First-principles data

Within PBEsol, C14 Laves phase Co2Ta (under biaxial strain of +3.6% in the (10-10) plane, other dimensions fixed) is found to have a density of states within about 0.4 eV of the Fermi level of 1.559 states/eV per atom, an energy relative to the unstrained cell of 56.09 meV/atom and a mean in-plane stress, positive in tension of 18.93 GPa.
Within PBEsol, orthorhombic Pd4Pt3Fe4Mn (space group Pmmm) ([100]–[010] shear strain: +4.5%) (remark: not the ground state) is found to have a mean distance to the nearest neighbour of 2.619 Å, a shortest distance from Pd to its first shell of neighbours of 2.612 Å and a longest distance from Pd to its first shell of neighbours of 2.768 Å.
Within r2SCAN+D3(BJ), trigonal InSbSSe2 (space group P3m1) is found to have a mean electron mass of 0.18 electron masses.
Within PET-OMAD-S (machine-learned potential), orthorhombic NbZr2ScC4 (space group Imma) is found to have a bulk modulus of 214 GPa.
monoclinic Zn2Cd3STe4 (space group Cm) (at 2 gigapascals) was studied in HSE06, where its longest distance from Te to its first shell of neighbours equals 2.811 Å and its change in volume equals -3.942 %.
Within PET-OMat-S (machine-learned potential), tetragonal SiSn (space group P-4m2) is found to have a bulk modulus of 53 GPa.
Within PBEsol, Ti5In2 (space group C2/m) is found to have a volume of 17.6 Å³ per atom.
Within r2SCAN+D3(BJ), monoclinic C2ZnN2Se2 (space group C2/m) (at 0.5 gigapascals) is found to have a lattice constant a of 12.09 Å, a lattice constant b of 3.652 Å, a lattice constant c of 5.753 Å, a density of 3.606 g/cm³, a mean distance to the nearest neighbour of 1.552 Å and a mean distance from the Zn site to its 4 nearest neighbours of 2.566 Å.
tetragonal Ni3Pt2CoFe6 (space group P4mm) was studied in PET-OMat-S (machine-learned potential), where its shear modulus (Hill average) equals 83.26 GPa, its Young's modulus (Hill average) equals 215.9 GPa, its elastic constant C11 equals 307.3 GPa, its elastic constant C12 equals 60.94 GPa, its elastic constant C13 equals 153.5 GPa and its elastic constant C33 equals 242.2 GPa.
Within MN15-L, monoclinic C3ClN (space group P21/m) (at 1.5 gigapascals) is found to have a theoretical band gap of 4.02 eV.
CSe2 (space group Pnma) was studied in r2SCAN+D3(BJ), where its hole mass (harmonic mean over directions) equals 1.146 m_e.
Within PBEsol, tetragonal LuY4P5 (space group I4/m) is found to have a volume of 21.6 Å³ per atom.
Within PBEsol, tetragonal RhTa (space group P4/mmm) is found to have a lattice constant a of 2.844 Å, a lattice constant c of 3.822 Å, a density of 15.25 g/cm³ and a mean distance to the nearest neighbour of 2.774 Å.
trigonal AgRuF6 (space group P-31c) (at 20 gigapascals) was studied in SevenNet-0 (machine-learned potential), where its volume equals 11.0 Å³ per atom.
orthorhombic SnClF3 (space group Cmcm) (at 3 gigapascals) was studied in r2SCAN+D3(BJ), where its density equals 4.283 g/cm³, its mean distance to the nearest neighbour equals 2.005 Å and its mean distance from the Sn site to its 3 nearest neighbours equals 1.967 Å.
tetragonal NiPd4Fe4 (space group I4/mmm) was studied in MACE-MPA-0 (machine-learned potential) (remark: without LO-TO splitting), where its top optical phonon equals 218 cm⁻¹.
trigonal Pb2As2S3Po2 (space group P-3m1) was studied in N12-SX, where its theoretical smallest direct gap equals 0.484 eV.
inverse Heusler GaFeMn2 (space group F-43m) was studied in PET-OMat-S (machine-learned potential), where its bulk modulus equals 176 GPa.
Lu2C (space group R-3m) (on the lattice of Y2C) was studied in HSE06, where its elastic constant C13 equals 4.94 GPa, its elastic constant C33 equals 92.88 GPa, its elastic constant C44 equals 20.42 GPa, its Poisson's ratio (Hill average) equals 0.199, its longitudinal speed of sound in a polycrystal equals 3.477 km/s and its transverse speed of sound in a polycrystal equals 2.133 km/s.
Within PET-OMat-S (machine-learned potential), hexagonal Co3MoB2 (space group P6/mmm) (remark: without LO-TO splitting) is found to have a top optical phonon of 732 cm⁻¹.
Within SevenNet-0 (machine-learned potential), orthorhombic Fe5Mn4Si3 (space group Imm2) is found to have a bulk modulus of 183 GPa.
triclinic C14H12Cl6Si2 (space group P-1) ((001)-plane biaxial strain: +1%) was studied in r2SCAN+D3(BJ), where its volume equals 13.3 Å³ per atom. In the lab, unstrained C14H12Cl6Si2 (P-1) shows a volume of 13.78 Å³/atom (293 K, diffraction).
tetragonal Cu3PSe4 (space group I-42m) was studied in vdW-DF (remark: without LO-TO splitting), where its top optical phonon equals 305 cm⁻¹.
Within HSE06, trigonal HgMn5S4Se2 (space group P3m1) is found to have a volume of 24.5 Å³ per atom.
Within PET-OMat-S (machine-learned potential), hexagonal Cu3RuNb2 (space group P63/mmc) (constrained to the Nb2RuAl3 lattice) is found to have an elastic constant C44 of 56.38 GPa and a Poisson's ratio (Hill average) of 0.421.
monoclinic WMg3N4 (space group C2/m) ((001)-plane biaxial strain: -0.5%) was studied in r2SCAN, where its theoretical band gap equals 2.16 eV.
tetragonal VIn2Cl5Br (space group I4mm) was studied in r2SCAN, where its energy of formation equals -1.20 eV per atom.
Within PBEsol, rhombohedral IrKS2 (space group R-3m) is found to have an energy of formation of -0.78 eV per atom.
tetragonal AgH4WNTe4 (space group I-4) was studied in LDA, where its theoretical band gap equals 0.53 eV.
Within HSE06+D3, monoclinic CHP5O3 (space group Cc) is found to have a mean distance from the P site to its first shell of neighbours of 1.922 Å.
triclinic Ni4Ca7Sr (space group P1) ((100)-plane biaxial strain: +1.5%) was studied in HSE06, where its volume equals 30.8 Å³ per atom.
monoclinic WPbSSe3 (space group Pm) was studied in r2SCAN+rVV10, where its energy of formation equals -0.35 eV per atom.